* monoclinic InScAgLiO$_4$ [P2$_1$/m]: a fit to the RPA's screening (on r2SCAN's bands) screening wave vector 1.38 Å⁻¹
* tetragonal Zr$_2$Sc$_2$SrSb$_2$S [I4/mmm]: r²SCAN shear modulus G 39 GPa, tensile modulus 100 GPa
* tetragonal Na$_4$Li$_2$O$_{10}$S$_2$ [I4/mmm]: r²SCAN E$_{form}$ -1.8 eV per atom
* NbVO5 [P4/n], (001) surface: HSE06, as a correction to r2SCAN HSE06 depth of the valence band maximum below the vacuum level 9.76 eV, EA (HSE06) 6.54 eV
* rhombohedral KMn$_2$P$_3$O$_{12}$ [R$\bar{3}$c]: r2SCAN+U compression modulus 127 GPa
* monoclinic MoHf$_4$MgN$_6$ [C2/m]: r²SCAN (remark: the magnetic order is undecided) largest site-resolved magnetic moment 0.13 μB, saturation magnetization 0.01 T, spin polarization ratio at the Fermi energy (absolute value) 50 %, ferromagnetic stabilization energy relative to the lowest competing magnetic order -0.3 meV per magnetic atom
* orthorhombic Ga$_2$NaKO$_4$ [P222$_1$]: HSE calculated lowest direct bandgap 4.60 eV, calculated electronic band gap E$_g$ with SOC included 4.59 eV, volumetric mass density 3.88 g/cm^3, signed distance to the hull of all other phases (positive above) 30 meV/atom
* CaAl2O4 [P21/m]: an estimate of Ce³⁺'s light (r2SCAN+U ΔSCF and a learned potential's force constants, scaled to measurement) estimated Ce³⁺ 5d→4f emission energy 3.14 eV
* trigonal VTi$_2$C$_3$ [P$\bar{3}$m1]: r²SCAN volumetric mass density 5.22 g/cm^3, signed distance to the hull of all other phases (positive above) 15 meV/atom, E$_{coh}$ 6.99 eV per atom, density of states at the Fermi energy 0.35 per eV per atom
* Ba5Ru2O9I2 [R-3m], (01-12) surface: r2SCAN+rVV10 γ$_{surf}$ 0.8 J m⁻²
* orthorhombic K$_2$SiO$_3$ [Cmcm]: r2SCAN, with faces that a learned potential relaxed and DFT didn't E$_{form}$ of a 5 nm particle from MLFF-relaxed slabs not re-relaxed in DFT -2.436 eV per atom
* orthorhombic PtK$_2$As$_2$ [Cmcm]: HSE calculated lowest direct bandgap 0.87 eV, calculated electronic band gap E$_g$ with SOC included 0.86 eV
* monoclinic MoBi$_{16}$Sb$_{15}$Te$_{47}$I [Cm]: r2SCAN+rVV10 (remark: the magnetic order is undecided) largest site-resolved magnetic moment 2.15 μB, saturation magnetization 0.01 T, spin polarization ratio at the Fermi energy (absolute value) 11 %, ferromagnetic stabilization energy relative to the lowest competing magnetic order 0.0 meV per magnetic atom
* rhombohedral ThSrB$_4$C$_2$ [R$\bar{3}$m]: r²SCAN shear modulus G 98 GPa, tensile modulus 235 GPa
* orthorhombic CuN$_2$O$_6$ [Cmc2$_1$]: r2SCAN+U+rVV10 largest site-resolved magnetic moment 0.70 μB, saturation magnetization 0.00 T, ferromagnetic stabilization energy relative to the lowest competing magnetic order -13 meV per magnetic atom
* paramontroseite VO$_2$: r²SCAN E$_{form}$ -2.6 eV per atom; vs lab value: V2O4 (P21/c): formation enthalpy = -342 kcal/mol (298 K)
* rhombohedral Re$_3$WZr$_2$ [R$\bar{3}$], (11$\bar{2}$6) surface plane: r²SCAN E$_{vac}$ − E$_F$ 4.0 eV
* rhombohedral WTe$_2$ [R3m]: r2SCAN+rVV10 volumetric mass density 9.34 g/cm^3, signed distance to the hull of all other phases (positive above) 37 meV/atom, E$_{coh}$ 4.51 eV per atom; vs lab value: WTe2 (orthorhombic, Pmn21): density = 9.43 g/cm³ (298 K)
* orthorhombic AlMn [Pmma], (100) surface plane: r²SCAN γ$_{surf}$ 1.6 J m⁻²
* RbY3Zr2O9 [P21/m]: GGA-PBEsol volumetric mass density 5.37 g/cm^3, signed distance to the hull of all other phases (positive above) 55 meV/atom
* cubic HfTl$_2$Cl$_6$ [Fm$\bar{3}$m]: G0W0@r2SCAN (with r2SCAN's spin-orbit coupling added) calculated G0W0+SOC direct band gap 6.26 eV, calculated offset of the smallest direct gap above the band gap in G0W0 with SOC 0.02 eV
* monoclinic IrRu$_2$TaTiGeSi [Cc]: r²SCAN volume per atom 15 Å3/atom
* tetragonal InPt$_2$Th$_2$ [P4/mbm]: r²SCAN net spin moment 0.0 μ_B/atom
* B2 ScAl [Pm-3m]: r²SCAN volume per atom 19 Å3/atom
* B1 SrO: HSE volume per atom 17 Å3/atom; vs lab value: volume = 14.99 Å³/atom (diffraction)
* orthorhombic Hg$_5$Pd$_4$Sb [Cmmm], (010) surface plane: r²SCAN E$_{vac}$ − E$_F$ 4.2 eV
* rhombohedral Rb$_{15}$GaBF$_4$Br$_9$Cl$_6$ [R3m]: derived from HSE06, and from the study of self-trapping (r2SCAN+rVV10, with the carrier's self-interaction removed), with any spin-orbit correction calculated energy gap, corrected for any spin-orbit coupling, minus the depth of the self-trapped hole (STH) state measured from the VBM 1.67 eV
* GdSnI8O23Cl [P1]: r2SCAN+rVV10 shear modulus G 16 GPa, tensile modulus 41 GPa
* 2H-NbLiSe$_2$, (0001) surface plane: r2SCAN+rVV10 (remark: may be polar) γ$_{surf}$ 1.2 J m⁻²
* orthorhombic ZnLiAsO$_4$ [Pnma]: r²SCAN volume per atom 11 Å3/atom
* triclinic Ni$_3$CrO$_{12}$S$_2$ [P$\bar{1}$]: r2SCAN+rVV10 calculated VBM–CBM gap 1.8 eV
* monoclinic CuP$_{15}$ [P2$_1$/c], (021) surface plane: r²SCAN γ$_{surf}$ 0.1 J m⁻²